{"compound": "B20 manganese monosilicide", "observed": "ordered moment = 0.4 μB (cubic B20, for Mn, 0 K)", "method": "PBE", "density of states within about 0.2 eV of the Fermi level [states/eV per atom]": 0.618, "spin polarisation near the Fermi level [%]": -51.83, "largest spin moment on one atom [μB]": 0.994}